DFT results

AlB₃P₂As₂ (#160) by DFT (LDA) => lattice parameter a 3.406 angstrom, c 34.21 angstrom
chalcopyrite copper indium diselenide (#122), (1 1 0)-oriented surface, 4.1 Å film by DFT-PBEsol => ionization potential 5.32 eV [expt.: CuInSe2 (I-42d): ionisation energy = 5.65 eV (single crystal, (011) face, photoelectron spectroscopy)]
Mg₅Al₃ (#38), Zn_Al defect (site 2 of 3), 1 in 24 by DFT-PBE => D(E) averaged from about 0.4 eV below to about 0.4 eV above E_F 0.427 states/eV per atom
ordered Hf₀.₅Ti₀.₅Si (#31), (1 0 0)-oriented surface, 7.4 Å film by DFT-PBE => D(E) averaged from about 0.2 eV below to about 0.2 eV above E_F 0.591 states/eV per atom
tetragonal BaO2 (I4/mmm), Y substituting for Ba, 1 in 8 by DFT-r2SCAN => lattice parameter a 3.804 angstrom, c 6.779 angstrom, mean dopant–neighbour distance over the 10 closest atoms 2.569 angstrom, relative variation of the volume per atom -1.422 %
orthorhombic germanium monosulfide (#62), isolated sheet, 1 layer by rev-vdW-DF2 => cleavage energy E_cl 0.51 J/m²
3R-molybdenum diselenide, isolated sheet, 4 layers by PBE+D3(BJ) => cleavage energy E_cl 0.58 J/m²
Mg₆HgSn (#123), Va_Sn⁰ defect, 32-atom cell by DFT-PBE => D(E) averaged from about 0.4 eV below to about 0.4 eV above E_F 0.396 states/eV per atom
Fe₂Ni₃ (#71) by DFT (LDA) => D(E) averaged from about 0.2 eV below to about 0.2 eV above E_F 0.886 states/eV per atom, spin polarization near E_F -61.07 %, largest local spin magnetic moment μ_spin 2.654 Bohr magnetons
cubic magnesium silicide, Ag_Mg defect, 1 in 32 by r²SCAN+rVV10 (remark: doubtful) => substitution energy 0.88 eV
WRuO4 (Cmmm) by DFT-PBEsol (remark: without LO-TO splitting) => highest Γ-point phonon frequency 772 1/cm
Cu₂NiSn (#11), (0 1 0)-oriented surface, 8.6 Å film by DFT-r2SCAN => D(E) averaged from about 0.2 eV below to about 0.2 eV above E_F 0.435 states/eV per atom
Cu₃MgCd₂P₄ (#111) by DFT (LDA) (remark: doubtful: it includes the strain energy of another functional's geometry) => formation energy per atom 0.09 eV per atom
WNi (#123) by PW91 => D(E) averaged from about 0.2 eV below to about 0.2 eV above E_F 0.957 states/eV per atom
rocksalt zirconium carbide (#225), (0 0 1)-oriented surface, 7.1 Å film by DFT-PBE => ⟨d_NN⟩ 2.297 angstrom, slab thickness d between the centres of the outermost atoms 4.662 angstrom, separation of the closest pair of atoms 2.263 angstrom
FePtPd₂Ni₂ (#5) by MACE-MPA-0 (machine-learned potential) => polycrystalline shear modulus in the Voigt-Reuss-Hill approximation 78.93 GPa, E_VRH 208.0 GPa, Hill-averaged Poisson ratio 0.318, aggregate compressional wave velocity V_P 5.016 km/s, transverse elastic wave velocity in the polycrystal 2.594 km/s, elastic Debye temperature θ_D 361.2 K
CoPtAl₂ (#26), (0 1 0)-oriented surface, 15.5 Å film by DFT-PBEsol => E_surf 2.17 J/m²
Si₂GeC (#115) by DFT-PBEsol (remark: doubtful: the cell and its end members may not have kept one structure) => SiC–SiGe mixing energy (F4̄3m endmembers as reference) 407.2 meV/atom
WSSe (#6), Va_S⁰ defect (site 4 of 4), 24-atom cell by PBE+D3(BJ) => mean outward relaxation of the nearest neighbours around the defect -0.050 angstrom, max. displacement of host atoms 0.079 angstrom
BiSbS₃ (#8) by r²SCAN+D3(BJ) (remark: doubtful: the cell and its end members may not have kept one structure) => Sb₂S₃–Bi₂S₃ mixing energy (C2/m endmembers as reference) 3.883 meV/atom
Ta₂Nb₂C₃ (#160), (112̄0)-oriented surface, 4.7 Å film by DFT-r2SCAN (remark: doubtful: it includes the strain energy of another functional's geometry) => E_surf 3.36 J/m²
chalcopyrite AgGaS2 (I-42d), (110) surface, 4.0 Å film by DFT-PBEsol => E_surf 0.37 J/m²
ordered SnS₀.₅Se₁.₅ (#11), isolated sheet, 2 layers by PBE0@PBE => ionization potential 6.83 eV
chalcopyrite NaPN₂ by PET-OMat-S (machine-learned potential) => formation energy per atom -0.71 eV per atom
RuAg₂ (#225) by DFT (LDA) => total magnetic moment per atom 0.61 μ_B/atom
niobium dioxide (NbO₂) (#194), isolated sheet, 1 layer by PBE+D3(BJ) => work function φ 7.03 eV
cotunnite-type calcium hydride (#62), Fᵢ⁰ defect, 24-atom cell by rSCAN => total magnetization of the cell 1 Bohr magnetons, largest local spin magnetic moment μ_spin 0.086 Bohr magnetons
SnGe4Si (P3m1), Sb substituting for Sn, 1 in 4 by DFT-PBE (remark: doubtful: it includes the strain energy of another functional's geometry) => substitution energy 0.40 eV
In₂AlN₃ (#156), In_Al⁰ defect (site 1 of 2), 36-atom cell, from the pure elements by SevenNet-l3i5+D3(BJ) (machine-learned potential) => formation energy E_f 2.06 eV
ordered SnS₀.₅Se₀.₅ (#38), isolated sheet, 3 layers by r²SCAN+rVV10 (remark: doubtful) => electron affinity 3.74 eV
Al₂InGa₃P₆ (#8) by r²SCAN+D3(BJ) (remark: doubtful: it includes the strain energy of another functional's geometry) => InGaP₂–AlGaP₂ mixing energy (Cm endmembers as reference) -1.164 meV/atom
In₂AlP₂Sb (#156), Te_P defect (next to 1 Al and 3 In), 1 in 8 by DFT-PBE => D(E) averaged from about 0.4 eV below to about 0.4 eV above E_F 0.174 states/eV per atom